First-principles data

Formula & Symmetry & System & Functional & Result & expt. \\
\hline
rhombohedral BeZn$_{4}$S$_{4}$Te & R3m & - & r2SCAN meta-GGA & lowest optical phonon at the zone centre (negative if imaginary) 38.08 cm⁻¹ & - \\
rhombohedral magnesium mercury oxide (MgHgO$_{2}$) & R-3m & -1% [1-100] uniaxial strain & HSE06 hybrid DFT & mean transverse strain 0.194 % & - \\
orthorhombic titanium selenide (TiSe$_{2}$) & Pbcn & (001) in-plane biaxial strain of -0.8% & DFT (PBEsol) & volume 20.7 Å³/atom & unstrained TiSe2 (P-3m1): volume 21.60 Å³/atom (diffraction) \\
Sr2PbSnO6 & P21/c & - & rev-vdW-DF2 & mean electron effective mass 0.53 m_e & - \\
GeCu2O4 & C2/c & +1.2% uniaxial strain along [100] & MACE-MPA-0+D3(BJ) (machine-learned potential) & lowest optical phonon at the zone centre (negative if imaginary) 104.1 cm⁻¹ & - \\
orthorhombic Ca-La-Au-Cu compound CaLaAuCu & Amm2 & - & MS-B86bl & density of states within about 0.2 eV of the Fermi level 0.714 states/eV per atom; mean Fermi velocity 4.033 10⁵ m/s & - \\
trigonal lanthanum gallium germanide (LaGa$_{2}$Ge$_{2}$) & P-3m1 & - & optB88-vdW & volume 23.5 Å³/atom & - \\
trigonal ZrSnS$_{2}$Te$_{2}$ & P3m1 & - & DFT-LDA & lowest optical phonon at the zone centre (negative if imaginary) 23.63 cm⁻¹ & - \\